LDA predicts that the hcp Ni(0001) surface (P63/mmc) (8.0 Å film) has a net magnetic moment of 0.6 μB/atom.
SCAN gives WMo2 (P-3m1) a density of states within about 0.4 eV of the Fermi level of 0.524 states/eV per atom.
r²SCAN+D3(BJ) predicts that γ-GaSe has a volume of 24 Å³/atom. Experimentally, GaSe (P63/mmc) has a volume of 24.13 Å³/atom (diffraction).
optB88-vdW predicts that Ga substituting for Al (9-fold site) in NiAl3 (Pnma) (8.33% Ga) has a density of states within about 0.4 eV of the Fermi level of 0.282 states/eV per atom.